Computed values

Neutral antisite Mg on the Y sublattice in MgY2ScC (P4/mmm) (40-atom supercell, elemental reference states) was studied in r2SCAN meta-GGA, where its formation energy equals 1.17 eV.
A Mo dopant on a Ti site (6-fold site) in Ti2Ni (Fd-3m) (1 in every 16 substituted) was studied in r2SCAN meta-GGA, where its density of states within about 0.4 eV of the Fermi level equals 1.274 states/eV per atom.
Within HSE06 hybrid DFT, the (110) ordered LaAs0.5Sb0.5 surface (P4/mmm) (thickness t = 12.6 Å) is found to have a density of states within about 0.2 eV of the Fermi level of 0.035 states/eV per atom.
Within DFT-LDA, a 2D sheet of YI3 (R-3) (2-layer slab) is found to have an electron affinity of 3.84 eV.
Within rev-vdW-DF2, a S dopant on a Te site in GaBiTe2 (R-3m) (1 in every 14 substituted) (remark: doubtful: the result may owe much to the strain of another method's geometry) is found to have a calculated widest gap near the Fermi level of 0.497 eV and a calculated gap between filled and empty levels of 0.497 eV.
Within MACE-MPA-0 (machine-learned potential), the (110) Pt4Cu surface (I4/m) (thickness t = 12.9 Å) is found to have a surface energy of 2.10 J/m2.
kotulskite (PdTe) (P63/mmc) was studied in DFT-LDA, where its density of states within about 0.4 eV of the Fermi level equals 0.510 states/eV per atom.
A neutral Ba vacancy (site 1 of 2) in Ba3Fe2SnO9 (P4/mmm) (30-atom cell) was studied in HSE06 hybrid DFT, where its density of states within about 0.4 eV of the Fermi level equals 0.113 states/eV per atom and its largest spin moment on one atom equals 3.415 μB.
Within DFT-LDA, a Te dopant on a Bi site (5-fold site) in BiAt (C2/m) (1 in every 12 substituted) (remark: doubtful: it includes the strain energy of another functional's geometry) is found to have a substitution energy of 0.90 eV.
A neutral Ir-on-Ta antisite in LaTa2Ir2 (I4/mmm) (25-atom cell, from the pure elements) was studied in HSE06 hybrid DFT (remark: doubtful: it includes the strain energy of another functional's geometry), where its formation energy equals 0.98 eV.
Within LAK, a neutral O interstitial defect in WCr3 (Fm-3m) (32-site supercell) (remark: doubtful) is found to have a density of states within about 0.4 eV of the Fermi level of 0.656 states/eV per atom.
Within r²SCAN+rVV10, a neutral vacancy on the Se sublattice in NbW3S6Se2 (P-6m2) (36-site supercell) is found to have a mean outward shift of the defect site's first shell of neighbours of 0.015 Å and a largest shift of a host atom of 0.033 Å.
zircon ScVO4 was studied in HSE06 hybrid DFT, where its calculated band gap equals 4.24 eV. When it is measured, the optical gap is 3.49 eV (77 K, lowest band of the luminescence excitation spectrum).
Zn4P2SbAs5 (Cm) was studied in DFT (PBEsol), where its energy of mixing from Zn2PSb3 and Zn2PAs3 in the Cmc21 structure equals -2.057 meV/atom.
Within HSE06 hybrid DFT, the (100) surface of BaLaFeO4 (I4mm) (3.8 Å film) is found to have a largest spin moment on one atom of 3.894 μB.
Within HSE12s, the (010) surface of Pb4CdS5 (Immm) (11.7 Å film) is found to have a calculated band gap of 1.69 eV.
Within HSE06 hybrid DFT, the (110) LaHS2 surface (P2_1/m) (thickness t = 10.1 Å) (remark: doubtful: it includes the strain energy of another functional's geometry) is found to have a surface energy of 0.76 J/m2.
A 2D sheet of Li2SeI6 (R-3) (3-layer slab) was studied in HSE06+D3, where its ionization potential equals 6.95 eV.
the (11-20) HgZn2S3 surface (P3m1) (thickness t = 9.7 Å) was studied in r2SCAN meta-GGA, where its ionization potential equals 6.06 eV.
Within PET-OMat-S (machine-learned potential), a P dopant on a Se site (site 1 of 3) in Rb2Sb2SSe3 (P1) (1 in every 12 substituted) is found to have a substitution energy of 1.71 eV.
Within DFT (PBEsol), a thin (010)-oriented layer of BaSr2FeO5 (thickness ≈ 12 Å, indices referred to the ordered cell, S substituted for the outermost O) is found to have a mean distance to the nearest neighbour of 2.157 Å, a height between the outermost atoms of 12.85 Å and a distance from a replaced site to the nearest atom of the rest of the film of 2.470 Å.
the (100) Ba2SnBi2 surface (P4/mbm) (thickness t = 16.8 Å) was studied in DFT-LDA, where its density of states within about 0.2 eV of the Fermi level equals 0.417 states/eV per atom.
A P dopant on a S site in RbEuS2 (R-3m) (1 in every 14 substituted) was studied in HSE06 hybrid DFT (remark: doubtful: the run may have ended in a false, metastable or unconverged electronic or spin state), where its density of states within about 0.4 eV of the Fermi level equals 0.141 states/eV per atom and its spin polarisation near the Fermi level equals 99.21 %.
Within r2SCAN meta-GGA, Ge substituting for Al (site 4 of 6) in IrPtNi4Al6 (P1) (1 in 18) is found to have a substitution energy of 1.73 eV.
the (11-20) LiSrP surface (P-6m2) (thickness t = 6.4 Å) was studied in HISS, where its calculated smallest direct gap equals 0.835 eV.
Within DFT (PBEsol), the (111) cubic K2IrBr6 surface (thickness t = 5.9 Å) is found to have a surface energy of 0.08 J/m2.
the (110) V2TaNb2C5 surface (C2/m) (thickness t = 11.6 Å) was studied in r2SCAN meta-GGA, where its density of states within about 0.2 eV of the Fermi level equals 0.406 states/eV per atom.
Within HSE06 hybrid DFT, Ba3Mg3In2Ge (P-62m) is found to have a volume of 32.9 Å³/atom.
ZnTe (R-3m) was studied in DFT-LDA, where its calculated band gap equals 1.07 eV. As measured, ZnTe (F-43m) has a band gap of 2.26 eV (298 K).
BaPtZn (P63/mmc) was studied in DFT (PBEsol), where its volume equals 25.1 Å³/atom.
Within rVV10, a neutral vacancy on the Nb sublattice (site 2 of 2) in Nb2WVS8 (Pmm2) (24-site supercell) (remark: doubtful: the cell, or its vacuum, may be too small for this result) is found to have a density of states within about 0.4 eV of the Fermi level of 0.447 states/eV per atom, a spin polarisation near the Fermi level of -8.05 % and a net spin moment of the cell of 1.133 μB.
Within DFT (PBEsol), a neutral vacancy on the Ga sublattice in LaPdGaN (P4/nmm) (32-site supercell) is found to have a density of states within about 0.4 eV of the Fermi level of 0.331 states/eV per atom.